DFT results

In experiments on Li2MgMn3O8 (cation-ordered cubic spinel, P4332), the ordered moment is 3 μB (powder, for Mn, 1.8 K, SQUID magnetisation isotherm up to 7 T). With PBE+U, we obtain for Li2MgMn3O8 [R-3m] a largest on-site spin moment of 3.132 μB.
With DFT-PBE, we obtain for Mg2Ir5NiC2 [P4/mbm] a largest on-site spin moment of 0.000 μB.
Calculations on CaNiV3O8 [R-3m] with PBE+U yield a largest on-site spin moment of 1.770 μB.
With PBE+U, we obtain for NaLa4VO8 [Cmmm] a largest on-site spin moment of 1.800 μB.
With DFT-r2SCAN, we obtain for NaLi2V6O12 [P-3] a largest on-site spin moment of 1.500 μB.
Calculations on CrRh6B3 [Cm] with DFT-PBE yield a largest on-site spin moment of 2.030 μB.
In the lab, CuWO4 (P-1) shows an ordered moment of 0.67 μB (for Cu). Calculations on copper(II) tungstate (CuWO4) [P-1] with MS2 yield a largest on-site spin moment of 0.706 μB.
With DFT-r2SCAN, we obtain for Mn9Co2ZnO16 [C2] a largest on-site spin moment of 4.420 μB.
Calculations on Eu2Ni2Tl [P4/mbm] with PBE+U yield a largest on-site spin moment of 6.740 μB.
In the lab, YCrO3 (Pnma) shows an ordered moment of 2.45 μB (for Cr, at 12 K, by neutron diffraction, on a powder). With DFT-r2SCAN, we obtain for yttrium orthochromite (YCrO3) [R-3c] (-1.5% biaxial strain parallel to (0001)) a largest on-site spin moment of 2.745 μB.
Calculations on WVSe2Te2 [P-6m2] with rev-vdW-DF2 yield a largest on-site spin moment of 0.792 μB.
With DFT-PBEsol, we obtain for chromium monosilicide (CrSi) [P63/mmc] (antiferromagnetic order between adjacent (0001) planes) a largest on-site spin moment of 1.579 μB.
Calculations on K3Eu2AuAs2 [P63/mmc] with PBE+U yield a largest on-site spin moment of 6.830 μB.
Calculations on Cs3Fe2O4 [Cmcm] with PBE+U yield a largest on-site spin moment of 3.720 μB.
Calculations on Sr3Mn4Al4 [I-43m] with DFT-PBE yield a largest on-site spin moment of 2.710 μB.
Calculations on ErReAu4 [F-43m] (keeping the ErRePt4 lattice) with DFT-PBEsol yield a largest on-site spin moment of 2.568 μB.
Calculations on TaVO4 [Cmmm] with LDA+U (remark: not the ground state) yield a largest on-site spin moment of 1.792 μB.
With DFT (LDA), we obtain for Zr2V3N5 [R-3m] (-0.75% uniaxial strain parallel to [0001]) (remark: doubtful) a largest on-site spin moment of 0.000 μB.
Calculations on NiHI [P63/mmc] (on the lattice of VHI) with DFT-PBE yield a largest on-site spin moment of 0.000 μB.
Calculations on TiCrN2 [P-6m2] (under 4 GPa) with r2SCAN+rVV10 (remark: doubtful: differences from other cells or methods may come from unequal k-meshes, smearings or other settings) yield a largest on-site spin moment of 1.414 μB.
Calculations on Fe2GaO4 [Imma] (+2.4% (001) biaxial strain, out-of-plane dimension fixed) with DFT-PBE yield a largest on-site spin moment of 3.348 μB, an E_strained − E_unstrained of 12.70 meV/atom and an average in-plane stress (σ_xx + σ_yy)/2 (tensile > 0) of 7.421 GPa.
With PBE+U, we obtain for Ag4Cr2O5 [Fddd] a largest on-site spin moment of 2.890 μB.
In the lab, unstrained CoAl2O4 (spinel, Fd-3m) shows an ordered moment of 2.4 μB (powder, for Co, 1.6 K, zero-field 59Co NMR with measured hyperfine coupling). With DFT (LDA), we obtain for cobalt aluminum oxide spinel (-1.2% uniaxial strain parallel to [110]) a largest on-site spin moment of 2.434 μB, an E_strained − E_unstrained of 1.162 meV/atom and a longitudinal stress in uniaxial tension (+) or compression (−) of -3.117 GPa.
With PBE+U, we obtain for EuAuAs2 [Cmce] a largest on-site spin moment of 6.680 μB.